First-principles data

Heusler Co2MnGa [Fm-3m], Ir substituting for Ga, 1 in 8 by r²SCAN → substitutional energy 0.31 eV
Br2 F3 Tl5 [C2/m], substitutional S impurity at the Br site (SBr), 16.7% S by r²SCAN → total spin moment per cell 0.999 Bohr magnetons, maximum local spin moment 0.308 Bohr magnetons
Au2 Nb3 [I4/mmm] by r²SCAN → average volume per atom 17.7 A^3/atom [measured: volume = 17.34 Å³/atom (diffraction)]
Cs1 F3 Na2 [Immm], substitutional Br impurity at the F site (BrF) (6-fold site), 1 in 15 by r²SCAN (remark: doubtful) → substitutional energy 2.49 eV
AuGaSe2 [Pna21], (010) surface, 8.5 Å film by optB86b-vdW → electron affinity (EA) 4.00 eV
Mn2 S4 Ti1(010) [C2/m], 8.2 Å film by PBEsol+DMFT → largest persistent d-electron local moment in the paramagnet 3.852 Bohr magnetons, largest instantaneous d-shell magnetic moment 3.982 Bohr magnetons
Hf4SiC2 [P21/m], neutral Hf vacancy (16-fold site), 28-atom cell, from the pure elements by MACE-MPA-0 (machine-learned potential) → E_form 3.95 eV
AlMo6 [C2/m] by mBEEF → computed bandgap 0.00 eV
In5 Pt1(110) [I4/mcm], 10.5 Å film by HISS → computed bandgap 0.00 eV
cadmium oxide(111) [Pm-3n], 7.2 Å film by GGA-PBEsol → electron affinity (EA) 4.93 eV
As1 Nb2 Ti1 [P1], neutral Ti-site vacancy (VTi), 32-atom cell by r2SCAN+SOC → electronic DOS in a window of about ±0.4 eV centered on the Fermi energy 0.770 states/eV per atom
Ag1 Au1 Sc1, (100) film, about 9 Å thick by r²SCAN → work function Φ 3.83 eV
Mg2 Pt1 Sn1(11-20) [P6₃/mmc], 11.5 Å film by r2SCAN+SOC (remark: doubtful) → electronic DOS in a window of about ±0.2 eV centered on the Fermi energy 0.224 states/eV per atom
Ge6 Ta1 V2(001) [C222], 6.6 Å film by r²SCAN → electronic DOS in a window of about ±0.2 eV centered on the Fermi energy 0.652 states/eV per atom, spin polarization near the Fermi level 10.75 %, maximum local spin moment 1.958 Bohr magnetons
Cd6Te3S2Se [Cm] by HSE06@PBE → computed bandgap 1.17 eV
NbVSb4 [Cm] by vdW-DF2 → electronic DOS in a window of about ±0.2 eV centered on the Fermi energy 0.213 states/eV per atom